Pb₄SnS₅ (I4/mmm); PBE; volume: 27 Å³/atom
HfTiO₄ (hafnium titanate) (P2₁2₁2); PBEsol; volume: 11 Å³/atom
WPBr (R3m); PBE+D3(BJ); volume: 18 Å³/atom
SrAg₂AlSb (I4mm); PET-OMat-S (machine-learned potential); volume: 24 Å³/atom
TiO2-II (Pbcn); Buckingham (force field); volume: 10 Å³/atom; vs experiment: TiO2 (P42/mnm): volume = 10.40 Å³/atom (diffraction)
CuCrS2 (R3m); PET-OMat-S (machine-learned potential); volume: 16 Å³/atom; vs experiment: volume = 16.20 Å³/atom (4 K, diffraction)
simple cubic germanium; WC; volume: 19 Å³/atom; vs experiment: Ge (Fd-3m): volume = 22.64 Å³/atom (298 K, diffraction)
InAl₃As₄ (Cm); MACE-MPA-0 (machine-learned potential); volume: 25 Å³/atom
InGaAsP (P3m1); PET-MAD-S 1.6 (machine-learned potential); volume: 24 Å³/atom
CdCl₂ (cadmium chloride) (R3̄m); MACE-MPA-0+D3(BJ) (machine-learned potential); volume: 25 Å³/atom; vs experiment: volume = 24.94 Å³/atom (diffraction)
TiTaC₂ (P4/mmm); PET-MAD-S 1.6 (machine-learned potential); volume: 11 Å³/atom
ScSbSeTe2 (R3m); rVV10; volume: 30 Å³/atom
YCoNi₄ (Cmmm); PBEsol; volume: 13 Å³/atom
spinel cadmium aluminate; PBEsol; volume: 11 Å³/atom
TaW₃S₈ (Cm); PBE+D3(BJ); volume: 18 Å³/atom
Li₃TlTeSe₂ (P4/mmm); PET-MAD-S 1.6 (machine-learned potential); volume: 27 Å³/atom